DFT results

At the PBEsol level, Cs₂AuAs (space group Cmcm) shows a minimum optical phonon frequency ω_min at the Γ point (imaginary modes negative) of 32.86 cm⁻¹.

According to r²SCAN, sodium hexafluoroaluminate (space group I4/mmm) (at p = 5 GPa) (remark: doubtful) has a hole effective mass (harmonic mean over directions) of 4.687 m₀.

According to TASK, Sn13C (space group I-4m2) (at 4 GPa) has a N(E) within ~0.4 eV of EF of 0.147 states/eV per atom.

At the PBEsol level, RbRhS₂ (space group R3̄m) shows a polycrystalline shear modulus in the Voigt-Reuss-Hill approximation of 39.24 GPa, a Young's modulus E in the Hill approximation of 99.69 GPa, an elastic modulus C11 of 154.2 GPa, an elastic modulus C12 of 47.34 GPa and an elastic modulus C13 of 43.57 GPa.

At the HSE06+D3 level, CS₁₄ (space group R3̄m) (at p = 2 GPa) shows a calculated minimum vertical band gap of 3.495 eV and a hole effective mass (harmonic mean over directions) of 2.204 m₀.

According to TPSS, KAgO₂ (space group Cmcm) has a calculated minimum vertical band gap of 1.579 eV.

At the MACE-MPA-0 (machine-learned potential) level, Mg₂Hg₂SeTe₃ (space group R3m) shows a minimum optical phonon frequency ω_min at the Γ point (imaginary modes negative) of 20.37 cm⁻¹.

At the PBEsol level, Pt₅InGe (space group P4/mmm) (-0.75% isotropic strain within the (001) plane) shows an average volume per atom of 16.0 Å³/atom.

According to WC, AlBN₂ (space group P4̄m2) (-1.5% isotropic strain within the (110) plane) has a CBM effective mass of 0.41 m₀.

According to SevenNet-l3i5 (machine-learned potential), SrMgS₂O₈ (space group R3̄) has a K0 of 52 GPa.

According to HSE06, chalcostibite copper antimony disulfide (space group Pnma) (-1.2% uniaxial deformation along [010]) has a longest Sb–neighbour distance in the first coordination sphere of 2.559 Å and a mean transverse strain ε_trans of 0.288 %.

At the r2SCAN0 level, Li₂AgTaSe₂S₂ (space group Fmm2) shows a calculated minimum vertical band gap of 3.784 eV.

At the G0W0+BSE level, In2PbF4 (space group I4/mmm) shows a R(589 nm) of 21.60 % and a n(589 nm) of 2.737.

According to HSE06, wurtzite cadmium telluride has an average volume per atom of 35.3 Å³/atom. When CdTe (F-43m) is measured, the volume is 34.01 Å³/atom (diffraction).

According to EAM (force field), MoPt₃ (space group R3̄m) has an average volume per atom of 15.2 Å³/atom.

At the HSE12 level, CdSbTe₂Cl (space group C2/m) shows a K0 of 21 GPa.

At the r²SCAN level, HfSc₃Ru₆Ni₂ (space group R3m) shows a calculated band gap of 0.00 eV.

At the HSE06 level, BaLa₂FeS₅ (space group I4/mcm) (spin-paired calculation) shows a calculated minimum vertical band gap of 1.332 eV and an energy relative to the ferromagnetically initialized state of 2354 meV per Fe atom.

According to r²SCAN, L12 TiPd₃ has a K0 of 199 GPa.

At the optB88-vdW level, Sc₄SiGeTe₂ (space group P2/m) shows a N(E) within ~0.2 eV of EF of 0.179 states/eV per atom.

According to AM05, CrNi₆Sn (space group P4/mmm) has a N(E) within ~0.2 eV of EF of 0.935 states/eV per atom, a spin polarization ratio near the Fermi energy of 63.21 % and a largest local spin magnetic moment μ_spin of 1.545 μB.

At the r²SCAN level, MoGeO4 (space group P-421m) shows a N(E) within ~0.4 eV of EF of 0.172 states/eV per atom, a spin polarization ratio near the Fermi energy of 91.55 %, a largest local spin magnetic moment μ_spin of 1.762 μB and a ΔE relative to the I41md configuration of 2.945 meV atom⁻¹.

At the PBEsol level, HfMnIr₂ (space group Fm3̄m) shows a K0 of 225 GPa.

According to HSE06, MgFeC2O6 (space group R-3) has a magnetic moment of 0.40 μB/atom.